compound; symmetry; case; method; remark; result; measured
Sr2HfSnO6; I4/m; neutral O vacancy defect (VO) (6-fold site), pure-element reservoirs, 30-atom supercell; MACE-MPA-0+D3(BJ) (machine-learned potential); -; energy of formation 5.80 eV; -
ordered Si0.5Ge0.375Sn0.125; Pmm2; neutral Ge vacancy defect (VGe) (next to 2 Ge and 2 Sn), pure-element reservoirs, 32-atom supercell; LDA; doubtful; energy of formation 1.60 eV; -
ordered NbAs0.5P0.5; Imm2; -; GGA-PBE; doubtful; "density of electronic states g(E) within roughly 0.2 eV on either side of the Fermi level 0.174 states/eV per atom; average electron speed at the Fermi level 3.100 10⁵ m/s"; -
W2S3Se; Cm; sheet, 2 layers; LDA; -; computed VBM–CBM gap 1.28 eV; -
D024 ThPd3; -; neutral Pd vacancy defect (VPd) (site 1 of 2), 32-atom supercell, Pd-rich conditions; r²SCAN; -; energy of formation 1.88 eV; -
TiSnSi8C10; Pm; -; LDA; -; formation enthalpy -0.08 eV/atom; -
ordered PtGe0.5Si0.5; Pmn21; -; SevenNet-0 (machine-learned potential); -; bulk modulus K 136 GPa; -
GeTiO4; P312; -; GGA-PBEsol; doubtful; harmonic mean of the directional hole effective masses 2.479 m_0; -
β-Sn3N4; P63/m; (0001) surface, 6.9 Å film; PET-OMAD-S (machine-learned potential); -; surface formation energy 1.32 J/m²; -
ordered In0.5Ga0.5S0.25Se0.75; P3m1; -; PBE+D3(BJ); -; "elastic stiffness constant C13 11.05 GPa; elastic stiffness constant C33 39.75 GPa; elastic stiffness constant C44 8.65 GPa"; -
indium monoselenide; R3m; ultrathin sheet, 2 layers thick; PBEsol+D3; -; harmonic mean of the directional hole effective masses 2.263 m_0; -
Ti; Fm-3m; (001) surface, 14.2 Å film; GGA-PBEsol; -; work function φ 4.16 eV; Ti (P63/mmc): work function = 4.33 eV (approximate)
ordered Zr0.5Hf0.5SSe; P-3m1; neutral H interstitial (H_{i}), 24 atoms per supercell; r2SCAN0; -; "computed widest band gap in the vicinity of the Fermi level 0.610 eV; computed ε(lowest unoccupied) − ε(highest occupied) 0.000 eV"; -
NbW2CN2; P-6m2; neutral N vacancy, 24-atom cell; r²SCAN; -; density of electronic states g(E) within roughly 0.4 eV on either side of the Fermi level 0.312 states/eV per atom; -
TaSiC2; R3m; (11-20)-oriented surface, 9.6 Å slab; GGA-PBEsol; doubtful: it includes the strain energy of another functional's geometry; surface formation energy 2.03 J/m²; -
ordered Cd0.5Zn0.5S0.5Se0.5; P3m1; (11-20)-oriented surface, 4.1 Å slab; GGA-PBE; -; "avg. NN distance r_NN 2.363 Å; geometric slab thickness excluding atomic radii 2.812 Å; minimum distance between any two atoms 2.273 Å"; -
WSeTe; P63mc; -; HSE03; -; computed minimum direct energy gap 1.552 eV; -
Mg2Ag; -; (001) film, about 10 Å thick, with Li for the outermost Mg; PBE+D4; doubtful; density of electronic states g(E) within roughly 0.2 eV on either side of the Fermi level 0.341 states/eV per atom; -
Al3In3WO12; R3; -; r²SCAN; -; cell volume per atom 11.0 Å^3/atom; -
ordered Sb2Se0.5S2.5; Cm; ultrathin sheet, thickness 1 layer; PBE+D3(BJ); -; computed VBM–CBM gap 0.70 eV; -
CsRbH4P2O8; Pm; -; GGA-PBE; -; cell volume per atom 14.9 Å^3/atom; -
WSSe; Pm; neutral Se vacancy defect (VSe) (site 3 of 4), 24 atoms per supercell; r2SCAN+D3(BJ)-ATM; -; "computed widest band gap in the vicinity of the Fermi level 0.687 eV; computed ε(lowest unoccupied) − ε(highest occupied) 0.687 eV"; WSSe (P3m1): optical gap = 1.84 eV (film, 1 layer, photoluminescence band centre)
rutile-type silica; -; -; PBE+D3; -; computed VBM–CBM gap 5.08 eV; optical gap = 8.75 eV (single crystal, 290 K, optical absorption threshold)
orthorhombic NiGe; Pnma; -; GGA-PBEsol; -; "a 5.323 Å; cell parameter along the b axis 3.426 Å; c-axis lattice parameter 5.742 Å; mass per unit volume 8.330 g cm⁻³; avg. NN distance r_NN 2.323 Å; minimum distance between any two atoms 2.323 Å"; a = 5.381, b = 3.428, c = 5.811 Å (diffraction, on the paper's own axes)